Bi2GeO5 (No. 36), +2% biaxial strain in the (100) plane; DFT-r2SCAN; electron effective mass: 0.52 mₑ
Hg3Ag (No. 25); LDA (VWN); DOS within ~0.2 eV of EF: 0.283 states/eV per atom; average Fermi velocity: 10.47 10⁵ m/s
BeCu3S4 (No. 215); N12; calculated band-gap energy: 0.00 eV
Mg4Hf4Cu3AgIn4 (No. 215); DFT-r2SCAN (remark: doubtful); DOS within ~0.4 eV of EF: 0.394 states/eV per atom
WAs (No. 63), +1.5% biaxial strain in the (001) plane; DFT-r2SCAN; lattice parameter along the a axis: 3.314 angstrom; b: 9.148 angstrom; c: 12.73 angstrom; density: 13.36 g cm⁻³; average nearest-neighbour interatomic distance: 2.571 angstrom; minimum first-shell coordination distance d_min of As: 2.550 angstrom
SrAuBi (No. 187); WC (remark: doubtful: it includes the strain energy of another functional's geometry); enthalpy of formation: -0.69 eV/atom
Heusler TiCo2Al (No. 225), +3% uniaxial strain along [001]; SevenNet-0 (machine-learned potential); energy relative to the unstrained structure: 2.022 meV/atom; uniaxial stress σ (positive in tension): 1.723 GPa
Sr4Li3Sn (No. 25); DFT-PBEsol; calculated band-gap energy: 0.00 eV
TaIr7 (No. 225); GFN1-xTB (tight binding); lowest ω_opt(Γ) (< 0 if imaginary): 87.17 cm^-1
LaYIr2Zn (Pmmn), at 3 GPa; BEEF-vdW; average volume per atom: 21.0 Å³/atom
Sr2YScAu4Zn4 (No. 12); DFT-r2SCAN; average volume per atom: 22.2 Å³/atom
In4NAsP2 (No. 156); PET-OMat-S (machine-learned potential); enthalpy of formation: -0.03 eV/atom
NbMo2CrN4 (No. 156), P3m1 order with 14% unlike pairs; DFT-r2SCAN; density: 8.367 g cm⁻³; average nearest-neighbour interatomic distance: 2.133 angstrom; lattice parameter along the a axis: 2.845 angstrom; c: 22.25 angstrom
CrAg5P (No. 123); OFR2 (remark: not the ground state); DOS within ~0.2 eV of EF: 0.380 states/eV per atom; spin polarization near the Fermi level: 28.38 %; highest spin moment of any atom: 3.980 μ_B
Cd4SnSe5 (No. 166); PET-OMat-S (machine-learned potential) (remark: without LO-TO splitting); ω_max(Γ): 157 cm^-1
La4PdO7 (C2/m), -0.5% uniaxial strain along [001]; DFT-PBEsol; average volume per atom: 15.1 Å³/atom; vs measured: unstrained La4PdO7 (C2/m): volume 15.51 Å³/atom (diffraction)